First-principles data

PrYO3 in Pnma / DFT-HSE06 (remark: 4f levels left out) / computed band gap: 6.26 eV
BaAuBr in P-3m1 / DFT-HSE06 / computed band gap: 0.06 eV
LiCuHfSe2S in Cmcm / DFT-HSE06 / computed band gap: 1.26 eV
K2LuSbSe4 in P2/m / DFT-HSE06 / computed band gap: 1.94 eV
SrCdGeO4 in I-4 / DFT-HSE06 / computed band gap: 3.60 eV
Li3ZrN2 in R-3m / DFT-r2SCAN / computed band gap: 0.00 eV
LiNbMoO6 in R3 / DFT-r2SCAN / computed band gap: 3.00 eV
Ag2F in I4/mmm / r²SCAN+rVV10 / computed band gap: 0.00 eV [measured: Ag2F (P-3m1): band gap = 0 eV (a metal, no gap)]
Cu3VTe3Se in R3m / DFT-HSE06 / computed band gap: 1.10 eV
CuAsTe2 in Cm / DFT-HSE06 / computed band gap: 0.08 eV
Mg3Al2Si6O18 in Cccm / DFT-r2SCAN / computed band gap: 5.16 eV
CdAl2Se4 in Fd-3m / DFT-HSE06 / computed band gap: 2.47 eV [measured: CdAl2Se4 (I-4): band gap = 3.08 eV (13 K, optical energy gap)]
K2NaPO4 in I-42m / DFT-HSE06 / computed band gap: 5.46 eV
RbAgSe4 in P212121 / DFT-HSE06 / computed band gap: 1.95 eV [measured: band gap = 1.58 eV (optical diffuse reflectance)]
low kalsilite (KAlSiO4) / DFT-HSE06 / computed band gap: 6.30 eV
LiBaBi in P63/mmc / DFT-HSE06 / computed band gap: 1.09 eV
LiZn2BO4 in Pmn21 / DFT-HSE06 / computed band gap: 4.86 eV
K2SeBr6 in Fm-3m / DFT-HSE06 / computed band gap: 2.46 eV
TiRuTe in F-43m / DFT-r2SCAN / computed band gap: 1.02 eV
ZrV2O6F2 in C2/m / DFT-HSE06 / computed band gap: 4.16 eV
LuIrC in P4/mmm / r²SCAN+rVV10 / computed band gap: 0.00 eV
RbNaTe in Pnma / HSE06+D3 / computed band gap: 3.09 eV
Mg3AsP in R-3 / DFT-HSE06 / computed band gap: 1.69 eV
ZnSiSbAs in Cc / DFT-HSE06 / computed band gap: 1.46 eV
Cs2NaSbF6 in Fm-3m / DD-r²SCANH with spin-orbit coupling / computed band gap: 7.31 eV
YSBr in Pmmn / HSE06+D3 / computed band gap: 3.79 eV
LaZrTaO6 in P321 / DD-r²SCANH with spin-orbit coupling / computed band gap: 6.62 eV
ordered Hg0.5Cd0.5I2 in Pban / DFT-HSE06 / computed band gap: 2.40 eV
ordered KTa0.5Nb0.5O3 in Cm / DFT-HSE06 / computed band gap: 3.57 eV [measured: KTa0.5Nb0.5O3 (alloy): band gap = 3.6 eV]
Mg3Pd4As4 in P-43m / DFT-r2SCAN / computed band gap: 0.00 eV
Hf2WB2 in P4/mbm / DFT-r2SCAN / computed band gap: 0.00 eV
NaBeAs in P4/nmm / DFT-HSE06 / computed band gap: 1.96 eV